crystal	symmetry	functional	volume per atom [A^3/atom]	expt.
alpha-MnAs	P63/mmc	rev-vdW-DF2	15.5	MnAs (Pnma): volume = 16.73 Å³/atom (diffraction)
In(OH)3	No. 148	DFT (r2SCAN)	9.1	-
uranium silicide USi2	No. 141	MS2	17.1	volume = 18.14 Å³/atom (diffraction)
CsLu7S11	Cmce	hybrid DFT (HSE06)	25.6	volume = 25.13 Å³/atom (293 K, diffraction)
chalcopyrite CuAlS2	I-42d	RPBE	19.4	volume = 18.38 Å³/atom (diffraction)
B2 PdAl	-	OFR2	14.1	-
potassium antimonide KSb	No. 14	optB88-vdW	37.8	volume = 37.39 Å³/atom (diffraction)
spinel CdFe2O4	Fd-3m	DFT (PBE)	12.1	-
Mn3Sn	P63/mmc	vdW-DF3-opt2	13.8	volume = 15.77 Å³/atom (diffraction)
InSb2S4Cl	C2/m	DFT (r2SCAN)	25.2	volume = 24.32 Å³/atom (293 K, diffraction)
iron aluminum silicide Fe3Al2Si4	No. 63	vdW-DF3-opt2	12.4	volume = 12.81 Å³/atom (293 K, diffraction)
hexagonal LaBr3	No. 176	DFT (r2SCAN)	31.8	volume = 30.98 Å³/atom (diffraction)
strontium bismuth oxide Sr2Bi2O5	No. 62	vdW-DF-cx	18.6	-
EuPO4	No. 14	PBE0	11.8	volume = 11.57 Å³/atom (diffraction)
omeiite (OsAs2)	Pnnm	r2SCANh	16.9	volume = 16.66 Å³/atom (298 K, diffraction)
orthorhombic CrAs	-	SCAN	16.5	volume = 15.57 Å³/atom (diffraction)